Computed values

Compound & Space group & Case & Functional & Remark & Work function [eV] & measured \\
\hline
MnPdGe & P-62m & (10-10) surface, 10.2 Å film & r²SCAN & - & 4.48 & - \\
rock salt hafnium nitride & - & (001) surface plane, film thickness 9.1 Å & GGA-PBE & - & 2.29 & HfN (Fm-3m): work function = 3.7 eV \\
orthorhombic CoFeB$_{2}$ & Pmn2$_{1}$ & (100) surface plane, film thickness 9.0 Å & GGA-PBEsol & - & 5.15 & - \\
hexagonal PbMgLi$_{2}$ & P6$_{3}$/mmc & (0001) surface plane, film thickness 13.0 Å & HSEsol & doubtful: the k-mesh, or the interpolation on it, may be too coarse & 3.07 & - \\
hexagonal ordered NiP$_{0.5}$As$_{0.5}$ & P-6m2 & (11-20) surface plane, film thickness 3.5 Å & DFT-LDA & - & 4.84 & - \\
TiAl2 & - & (001) film, about 12 Å thick & r²SCAN & - & 4.34 & - \\
orthorhombic NiPtSi$_{2}$ & Pmn2$_{1}$ & (100) surface plane, film thickness 3.5 Å & GGA-PBEsol & - & 5.00 & - \\
cubic niobium iron antimonide (NbFeSb) & F-43m & (110) surface plane, film thickness 12.6 Å & PBEsol+U & doubtful & 4.21 & - \\
rhombohedral ScBiSe$_{2}$Te & R3m & free-standing 2D crystal, number of layers: 3 & optB88-vdW & doubtful & 5.99 & - \\
WHfSTe3 & - & neutral W vacancy in a sheet, 36-atom cell & GGA-PBEsol & doubtful & 4.90 & - \\
niobium disulfide (NbS$_{2}$) & - & neutral missing Nb atom in a sheet, simulation box of 36 atoms & GGA-PBE & - & 6.10 & - \\
L11 CuPt & R-3m & (10-10) surface plane, film thickness 4.7 Å & vdW-DF-C09 & - & 5.42 & - \\
tetragonal NiCoSi$_{4}$ & P4/mmm & (101) surface plane, film thickness 6.2 Å & PW91 & - & 5.02 & - \\
monoclinic ordered Ta$_{0.5}$Nb$_{0.5}$OS & Cm & free-standing 2D crystal, 1-layer & GGA-PBE & - & 6.10 & - \\
Zr3CN2 & P-3m1 & (10-10) surface, 11.3 Å film & optB88-vdW & - & 3.79 & - \\
monoclinic W$_{6}$Nb & C2/m & (110) surface plane, film thickness 8.8 Å & GGA-PBEsol & - & 4.35 & - \\
Bi2Te3-type In2Te3 & R-3m & sheet, 2 layers & r2SCAN+D3(BJ) & - & 5.39 & - \\
rhombohedral tantalum disulfide (TaS$_{2}$) & R-3m & free-standing 2D crystal, number of layers: 5 & PBE+D3(BJ) & - & 5.09 & TaS2 (P63/mmc): work function = 5.6 eV \\
trigonal Ta$_{2}$ZrC$_{3}$ & P-3m1 & (10-10) surface plane, film thickness 5.5 Å & WC & - & 4.19 & - \\
antifluorite Be2B & Fm-3m & (311) surface, 11.0 Å film & GGA-PBE & - & 4.85 & - \\
tetragonal zirconium silicon telluride (ZrSiTe) & P4/nmm & free-standing 2D crystal, number of layers: 2 & DFT-LDA & doubtful & 4.92 & - \\
CuSnO2 & P4mm & sheet, 2 layers & PBE+D3(BJ) & - & 5.09 & - \\
tetragonal Al$_{3}$Rh & P4/mmm & (110) surface plane, film thickness 4.0 Å & DFT-LDA & - & 4.64 & - \\
cubic Al$_{2}$RhOs & Fm-3m & (110) surface plane, film thickness 16.9 Å & r2SCAN+SOC & - & 4.86 & - \\